Calculations on inverse Heusler Fe₂CoAl with r2SCAN yield a V/N of 11.6 Å^3/atom.
With r2SCAN+rVV10, we obtain for Se6 Ti1 Tl2 W2 [#189] a V/N of 23.1 Å^3/atom.
With r2SCAN+rVV10, we obtain for titanite-type CaGe₂O₅ [#15] a V/N of 11.3 Å^3/atom. In experiments on CaGe2O5 (P1), the volume is 11.28 Å³/atom (diffraction).
With r2SCAN, we obtain for Be1 Cu2 Ge1 S4 [#82] a V/N of 17.1 Å^3/atom.
Calculations on RhIr2 [Immm] with HSE06 yield a V/N of 13.8 Å^3/atom.
With r2SCAN, we obtain for Zr10Co5Ir4CuSn2Bi8 [P-4] a V/N of 20.8 Å^3/atom.
With r2SCAN+rVV10, we obtain for Al1 B3 N3 Sb1 Si1 Te1 [#143] a V/N of 18.9 Å^3/atom.
With r2SCAN+rVV10, we obtain for Ge1 Ru1 S1 [#31] a V/N of 15.8 Å^3/atom.